{"formula": "ordered Sn0.1Si0.4Ge0.5", "sg": "R3m, #160", "case": "uniaxially strained by +1.6% along [0001]", "xc": "DFT-PBEsol", "lattice constant a [Å]": 3.978, "lattice constant c [Å]": 49.88, "density [g/cm³]": 4.331, "mean distance to the nearest neighbour [Å]": 2.432, "shortest distance from Sn to its first shell of neighbours [Å]": 2.551, "longest distance from Sn to its first shell of neighbours [Å]": 2.663}
{"formula": "Al1 Hg1 In1 Te4", "sg": "I-4, #82", "xc": "DFT-PBEsol", "volume [Å³ per atom]": 33}
{"formula": "tetragonal rutile SnO2", "observed": "shear modulus = 98 GPa (polycrystal, ultrasonic), Young's modulus = 263 GPa (298 K), C11 = 262 GPa (single crystal, ultrasonic pulse superposition), C13 = 156 GPa (single crystal, ultrasonic pulse superposition), C33 = 449.6 GPa (cassiterite (rutile structure), 298 K)", "xc": "DFT (LDA)", "shear modulus (Hill average) [GPa]": 91.58, "Young's modulus (Hill average) [GPa]": 239.4, "elastic constant C11 [GPa]": 246.7, "elastic constant C13 [GPa]": 154.8, "elastic constant C33 [GPa]": 428.5}
{"formula": "ordered CdSe0.75Te0.25", "sg": "P3m1, #156", "xc": "Stillinger-Weber (force field)", "volume [Å³ per atom]": 29}
{"formula": "Hf1 S5 Se1 Zr2", "sg": "P3m1, #156", "case": "+2.25% shear deformation between [1-100] and [11-20]", "xc": "PBE+D3(BJ)", "theoretical smallest direct gap [eV]": 0.843}
{"formula": "ThSn2O6", "sg": "P-31m", "xc": "DFT-r2SCAN", "mean electronic relative permittivity": 3.926, "long-wavelength refractive index (mean over directions)": 1.982, "birefringence (extraordinary less ordinary index)": -0.046}
{"formula": "CuAu-I-type PtMn", "case": "under biaxial strain of +0.5% in the (110) plane", "xc": "DFT-PBEsol", "remark": "not the ground state", "net moment [μB per atom]": 2.1}
{"formula": "cubic LaFeO3", "observed": "LaFeO3 (Pnma): ordered moment = 4.4 μB (for Fe, at 110 K, by neutron diffraction, on a polycrystal)", "xc": "DFT-HSE06", "largest spin moment on one atom [μB]": 4.259}
{"formula": "Cd1 Cl6 Pb1 Rb2", "sg": "P4/mmm, #123", "xc": "SevenNet-l3i5 (machine-learned potential)", "remark": "without LO-TO splitting", "top optical phonon [cm⁻¹]": 239}
{"formula": "Al3 B2 N5", "sg": "R3m, #160", "xc": "DFT-PBEsol", "volume [Å³ per atom]": 9}
{"formula": "As1 Ga1 In2 Sb2", "sg": "P3m1, #156", "xc": "DFT-PBEsol", "energy of formation [eV per atom]": -0.1}
{"formula": "B3 C1 Ru2", "sg": "Pmn2_1, #31", "xc": "PET-OMat-S (machine-learned potential)", "lowest optical phonon at the zone centre (negative if imaginary) [cm⁻¹]": -117.9}
{"formula": "Co2 Ge1 Pd1", "sg": "Fm-3m, #225", "case": "using the Co2NiGe cell parameters", "xc": "DFT-PBEsol", "density of states within about 0.2 eV of the Fermi level [states/eV per atom]": 1.192, "mean Fermi velocity [10⁵ m/s]": 2.521, "spin polarisation near the Fermi level [%]": -56.62, "largest spin moment on one atom [μB]": 0.923}
{"formula": "Fe2 Ni1 Pt1", "sg": "Pmmm, #47", "case": "using the Ru2PtNi cell parameters", "xc": "DFT (LDA)", "density of states within about 0.2 eV of the Fermi level [states/eV per atom]": 0.738, "mean Fermi velocity [10⁵ m/s]": 3.738, "spin polarisation near the Fermi level [%]": -47.01, "largest spin moment on one atom [μB]": 2.726}
{"formula": "N2 Sc1 Y1", "sg": "P4/mmm, #123", "case": "uniaxially strained by +2% along [110]", "xc": "DFT-PBEsol", "lowest optical phonon at the zone centre (negative if imaginary) [cm⁻¹]": -178.0}
{"formula": "Al2PSb", "sg": "R3m", "case": "+1% biaxial strain in the (0001) plane", "xc": "revTPSS", "theoretical smallest direct gap [eV]": 0.561}